First-principles data

According to DFT-LDA, Na2LiO3 [Cm, #8] has an electron effective mass of 0.67 m_e. According to HSE06 hybrid DFT, Au3VSe4 [P-43m] has a theoretical smallest valence-to-conduction band gap at the same k-point of 1.561 eV. According to DFT (PBEsol), Ti3Co2Cu [P4/mmm, #123] has a net spin moment of 0.11 μ_B/atom. According to PET-OMat-S+D3(BJ) (machine-learned potential), ordered In0.5Al0.5P [P-4m2, #115] (biaxial ε_∥ = +3%, (001) plane) has an energy relative to the unstrained structure of 12.68 meV/atom and a direction-averaged in-plane stress σ_ip (positive for tension) of 2.909 GPa. At the PET-OMat-S (machine-learned potential) level, FePt2Zn [P4/mmm, #123] (remark: without LO-TO splitting) shows a highest optical phonon frequency at Γ of 248 cm-1. At the HSE06 hybrid DFT level, ZnWO4 [I41/a] shows an atomic volume of 11.7 Å³/atom. Experimentally, ZnWO4 (P2/c) has a volume of 11.03 Å³/atom (diffraction). At the DFT (PBEsol) level, RbLi2As [R-3m, #166] shows an atomic volume of 24.9 Å³/atom. At the r2SCAN meta-GGA level, ordered Ge0.2Si0.8C [P3m1, #156] (remark: without LO-TO splitting) shows a highest optical phonon frequency at Γ of 932 cm-1. According to r2SCAN meta-GGA, chalcopyrite CuGaSe2 (+0.8% strain applied along the [100] axis) has a lowest optical phonon frequency at Γ (imaginary shown as negative) of 65.20 cm-1. At the r²SCAN-L level, Zn2CdTeO6 [R3] shows an electron effective mass of 0.22 m_e. According to EAM (force field), Fe2Co [P-3m1, #164] (biaxial ε_∥ = +1.5%, (0001) plane) (remark: without LO-TO splitting) has a highest optical phonon frequency at Γ of 305 cm-1. At the DFT (PBEsol) level, ZrLiSi [P-6m2, #187] shows an electronic DOS in a window of about ±0.2 eV centered on the Fermi energy of 0.640 states/eV per atom, a mean Fermi velocity ⟨v_F⟩ of 2.645 10⁵ m/s, a Hill-averaged shear modulus G_H of 75.96 GPa, a modulus of elasticity (Hill average) of 183.7 GPa, a stiffness matrix element C11 of 204.5 GPa and a stiffness matrix element C12 of 39.14 GPa.